First-principles data

TM predicts that the (10-10) surface of Sr<sub>5</sub>Mg in P-62m (6.1 Å film) has a work function φ of 2.67 eV.
SevenNet-l3i5 (machine-learned potential) gives Cu<sub>2</sub>HfS<sub>3</sub> in P2<sub>1</sub>/m a bulk modulus of 49 GPa.
MS-B86bl predicts that the (100) surface of WFePt<sub>2</sub> in I4/mmm (7.5 Å film) (remark: doubtful: it includes the strain energy of another functional's geometry) has a surface energy of 2.68 J m⁻².
DFT (PBEsol) gives neutral He<sub>i</sub> in Ru<sub>5</sub>Rh<sub>7</sub> in P2/m (24-atom cell) a N(E) within ~0.4 eV of E<sub>F</sub> of 1.015 states/eV per atom.
hybrid DFT (HSE06) predicts that the (100) surface of Pt2CuIn in I4/mmm (6.0 Å film) (remark: doubtful: the k-mesh, or the interpolation on it, may be too coarse) has a work function φ of 4.73 eV.
hybrid DFT (HSE06) gives the (100) surface of Sc<sub>6</sub>CN<sub>2</sub> in C2/m (13.7 Å film) a work function φ of 2.49 eV.
r²SCAN+D3(BJ) predicts that the (010) surface of Cd4ZnS4Se in Imm2 (8.1 Å film) has a surface energy of 0.56 J m⁻².
TM predicts that Sn<sub>Mg</sub> (4-fold site) in Ba<sub>2</sub>Mg<sub>3</sub>In<sub>4</sub>Al in C222 (1 in 9) has a N(E) within ~0.4 eV of E<sub>F</sub> of 0.428 states/eV per atom.
r²SCAN+SOC gives L12 YPd3 in Pm-3m a N(E) within ~0.2 eV of E<sub>F</sub> of 0.397 states/eV per atom and an average v<sub>F</sub> of 5.228 10⁵ m/s.
DFT (PBEsol) predicts that the (100) surface of Cd<sub>4</sub>HgTe<sub>5</sub> in I-4m2 (6.9 Å film) has a computed direct gap E<sub>g</sub>,dir of 1.261 eV. As measured, bulk Cd4HgTe5 (alloy, F-43m) has a band gap of 1.05 eV (300 K, optical transmission).
hybrid DFT (HSE06) gives La<sub>Ba</sub> (9-fold site) in Ba<sub>3</sub>Al<sub>2</sub>Sn<sub>3</sub> in P2<sub>1</sub>/m (1 in 12) a computed ε(lowest unoccupied) − ε(highest occupied) of 0.000 eV.
r²SCAN-L gives CrMnFeGa in F-43m a N(E) within ~0.4 eV of E<sub>F</sub> of 0.862 states/eV per atom.
DFT (r2SCAN) gives the (101) surface of Zr2Co2Sn in P4/mbm (11.9 Å film) a mean nearest-neighbour distance of 2.558 Å, a separation of the film's two opposite outermost atomic planes of 11.01 Å and a shortest interatomic distance of 2.368 Å.
DFT (r2SCAN) predicts that MgCoF<sub>5</sub> in C2/c (remark: not the ground state) has a cell length a of 8.384 Å, a lattice constant b of 6.113 Å and a c-axis length of 7.260 Å.
hybrid DFT (HSE06) gives LaRhPF in P4/nmm a N(E) within ~0.2 eV of E<sub>F</sub> of 0.168 states/eV per atom.
DFT (PBEsol) gives B<sub>4</sub>AsP<sub>3</sub> in P-43m a cell volume per atom of 12.0 Å³ per atom.